AlCsTe2 [No. 71], at a pressure of 8 GPa | DFT-PBEsol | theoretical band gap: 0.9 eV
CuCo3Ta2 [No. 166] | LAK | theoretical band gap: 0.0 eV
MoCo7 [P-6m2] | DFT-PBEsol | theoretical band gap: 0.0 eV
chalcopyrite SnCdP2 [No. 122], (001) in-plane biaxial strain of +3%, no out-of-plane cell relaxation | DFT-HSE06 | theoretical band gap: 0.8 eV [experiment: unstrained SnCdP2 (chalcopyrite, I-42d): band gap = 1.16 eV]
Al2InB2As5 [No. 1], ordered, space group P1, 50% unlike pairs | MN15 | theoretical band gap: 2.4 eV
Cd4MgS3Te2 [Cm] | DFT-PBEsol | theoretical band gap: 0.7 eV
CuMo8 [I4/mmm], +0.5% uniaxial strain along [110] | DFT-r2SCAN | theoretical band gap: 0.0 eV
BaSr2Ca3 [P4/mmm], -1% biaxial strain in the (100) plane | DFT-HSE06 | theoretical band gap: 0.0 eV
AlInP2 [No. 156] | GW (G0W0@PBE) | theoretical band gap: 2.0 eV [experiment: In0.5Al0.5P (zincblende random alloy, F-43m): smallest direct gap = 2.6 eV (film, low-temperature optical absorption)]
YSiGe [No. 187], ordered, space group P-6m2, 33% unlike pairs | DFT-PBEsol | theoretical band gap: 0.0 eV
Al6Si5 [No. 167], ε_[0001] = +1%, uniaxial | MN12-SX | theoretical band gap: 1.0 eV
Mg2Cd3Se5 [No. 44] | r2SCAN0 | theoretical band gap: 3.1 eV
In2Ba3O6 [No. 139], ε_[100] = +1.5%, uniaxial | DFT-HSE06 | theoretical band gap: 2.1 eV [experiment: unstrained In2Ba3O6 (tetragonal, I4/mmm): band gap = 2.8 eV (powder)]
Ga2Ir3Fe [No. 123] | DFT-PBEsol | theoretical band gap: 0.0 eV
In8CuAuNi2 [No. 89], applied [001]–[110] shear of +2.25% | vdW-DF3-opt2 | theoretical band gap: 0.0 eV
MgTa2O6 [P42/mnm], -1.5% biaxial strain in the (001) plane | DFT-r2SCAN | theoretical band gap: 3.5 eV [experiment: MgTa2O6 (P42/mnm): optical gap = 4.28 eV (at an unstated temperature, from the absorption edge in transmission, on a single crystal)]